DFT results

According to DFT-r2SCAN, ScTi$_2$P (#63) has a L* of 73, a CIELAB a* of 5, a CIE 1976 b* coordinate of 2 and a CIELAB chroma of 5. At the DFT-r2SCAN level, Au6InGa2 (C2/c) shows a zz component of the In electric-field-gradient tensor in its principal axis system of 13.8 ×10²¹ V/m², an In-site field-gradient asymmetry parameter of 0.80, an absolute value of the nuclear quadrupole coupling constant of indium of 257 MHz, a highest pure quadrupole resonance frequency of indium of 40.5 MHz, a zz component of the Ga electric-field-gradient tensor in its principal axis system of 6.77 ×10²¹ V/m² and a Ga-site field-gradient asymmetry parameter of 0.67. According to DFT-r2SCAN, CaMn6AlGe5 (Cm) has a number of electrons in occupied 3d states per Mn atom of 5.7, a centre of gravity of the occupied Mn 3d states with respect to the Fermi energy of -2.69 eV, a number of electrons in occupied 3p states per Al atom of 2.3, a centre of gravity of the occupied Al 3p states with respect to the Fermi energy of -3.03 eV, a number of electrons in occupied 4s states per Ge atom of 1.5 and a centre of gravity of the occupied Ge 4s states with respect to the Fermi energy of -8.90 eV. At the DFT-r2SCAN level, Li7MnN4 (P42/nmc) shows an average partial charge on lithium by Bader partitioning of 0.86 e, an average partial charge on manganese by Bader partitioning of 1.49 e and an average partial charge on nitrogen by Bader partitioning of -1.87 e. According to DFT-r2SCAN, La$_3$CuO$_6$ (#36) has an absolute difference between majority- and minority-spin VBM energies of 0.34 eV and an opposite-spin conduction band edge above the CBM of 3.40 eV. At the DFT-HSE06 level, H2SO5 (Pbca) shows a computed E$_g$^dir of 7.36 eV and a bandgap calculated with spin–orbit coupling (SOC) of 7.26 eV. According to DFT-r2SCAN, La$_4$COS$_2$ (#10) has a zz component of the C electric-field-gradient tensor in its principal axis system of 0.39 ×10²¹ V/m², a C-site field-gradient asymmetry parameter of 0.32, a zz component of the O electric-field-gradient tensor in its principal axis system of -0.87 ×10²¹ V/m², an O-site field-gradient asymmetry parameter of 0.46, an absolute value of the nuclear quadrupole coupling constant of oxygen of 0.541 MHz and a highest pure quadrupole resonance frequency of oxygen of 0.156 MHz. According to r2SCAN+rVV10, K$_2$LaSmS$_4$ (#10) has an energy offset between the first and second valence bands of 0.00 eV. According to DFT-r2SCAN, KNiAu$_3$(CN)$_6$ (#149) has a Pugh's ratio B/G of 2.84, a longitudinal elastic wave velocity (v$_l$) of 3.44 km s⁻¹, a shear wave velocity of 1.69 km s⁻¹, a v$_m$ of 1.89 km s⁻¹, a characteristic Debye temperature Θ of 214 K and a κ$_{min}$ of 0.55 W/mK. At the r2SCAN+U level, BaGd2CuO5 (Pnma) shows a mean atomic volume of 14.2 A^3/atom. When it is measured, the volume is 14.16 Å³/atom (diffraction). According to r2SCAN shifted to the HSE06 gap, monoclinic aluminium niobate has a refractive index at 589 nm for light polarized along b of 1.98, a refractive index for 589 nm light polarised at an angle of 16° to the a-axis of 1.98 and a n at 589 nm along the indicatrix axis 34° from the crystallographic c axis of 2.06. According to DFT-HSE06, C$_7$H$_{13}$BCl$_3$NTi (#4) has a computed E$_g$^dir of 3.01 eV and a bandgap calculated with spin–orbit coupling (SOC) of 2.99 eV.